Computed values

Formula  Space group  Case  Method  Volume [A^3/atom]  measured
NbMoAlC  P-6m2  -  r²SCAN  14  -
Ti2AlC MAX phase  P6_3/mmc  -  r²SCAN  14  -
AuCd  P63/mmc  -  r²SCAN  22  AuCd (Pm-3m): volume 18.30 Å³/atom (diffraction)
tetragonal indium  I4/mmm  pressurized to 1 GPa  LDA  24  In (I4/mmm) at ambient pressure: volume 25.49 Å³/atom (diffraction)
IrCuAl2  P4/mmm  -  LDA  13  -
tetragonal LaIrSi3  I4mm  -  LDA  18  volume 18.04 Å³/atom (diffraction)
trigonal SrMg2As2  P-3m1  -  BLYP  26  -
tetragonal lanthanum oxychloride  P4/nmm  pressurized to 3 GPa  PBEsol+D3  18  LaOCl (P4/nmm) at ambient pressure: volume 19.46 Å³/atom (diffraction)
ε-titanium hydride  I4/mmm  pressurized to 12 GPa  LDA  6  TiH2 (I4/mmm) at ambient pressure: volume 7.25 Å³/atom (diffraction)
wurtzite zinc telluride  -  pressurized to 6 GPa  PET-OMAD-S (machine-learned potential)  25  ZnTe (P63mc) at ambient pressure: volume 27.59 Å³/atom (diffraction)
diamond cubic tin  -  pressurized to 1 GPa  PET-OMat-S (machine-learned potential)  36  Sn (Fd-3m) at ambient pressure: volume 34.19 Å³/atom (diffraction)
delafossite copper gallium oxide  R-3m  pressurized to 10 GPa  vdW-DF-cx  11  CuGaO2 (R-3m) at ambient pressure: volume 11.32 Å³/atom (diffraction)